Calculated properties

Crystal  Space group  Case  Theory  Remark  Highest phonon wavenumber at q = 0 (without LO–TO splitting) [cm⁻¹]  experiment
YAl3O6  R3  -  MACE-MPA-0 (machine-learned potential)  without LO-TO splitting  735  -
2H-gallium(III) antimonide  -  +2% biaxial strain parallel to (10$\bar{1}$0), zero out-of-plane strain  PET-OMat-S (machine-learned potential)  without LO-TO splitting  201  unstrained GaSb (zinc blende, F-43m): highest zone-centre phonon = 225.6 cm⁻¹ (Raman scattering)